trigonal Sn3SeTe2 (P-3m1), uniaxial strain ∥ [0001]: +1%
functional: PET-OMAD-S (machine-learned potential)
remark: without LO-TO splitting
highest Γ-point phonon frequency: 135 cm-1

rhombohedral HfNF (R-3m)
functional: PBEsol
remark: doubtful: two programs disagree under PBEsol
electron effective mass m*: 1.00 mₑ

cubic NaAu3HfTe4 (P-43m)
functional: HSE06
computed minimum vertical band gap: 1.653 eV

monoclinic YBi2Cu3O6 (C2/m)
functional: PBEsol
average volume per atom: 16.3 Å^3/atom

tetragonal Fe2PtPdNi2 (P4/mmm)
functional: rev-vdW-DF2
enthalpy of formation: -0.03 eV per atom

TaSn3Se8 (P-3m1)
functional: rev-vdW-DF2
near-Fermi-level density of states (DOS, window half-width ≈ 0.4 eV): 0.237 states/eV per atom

orthorhombic ZrPtSi (Pnma), uniaxial strain ∥ [100]: +2.4%
functional: PBEsol
average volume per atom: 16.2 Å^3/atom
measured: unstrained ZrPtSi (Pnma): volume 16.17 Å³/atom (295 K, diffraction)

Ti2W10Al3Cu (Fmm2), +3% biaxial strain in the (001) plane
functional: CHGNet 0.3.0 (machine-learned potential)
energy difference ΔE with respect to the unstrained lattice: 34.47 meV per atom
mean in-plane normal stress in the tension-positive convention: 11.12 GPa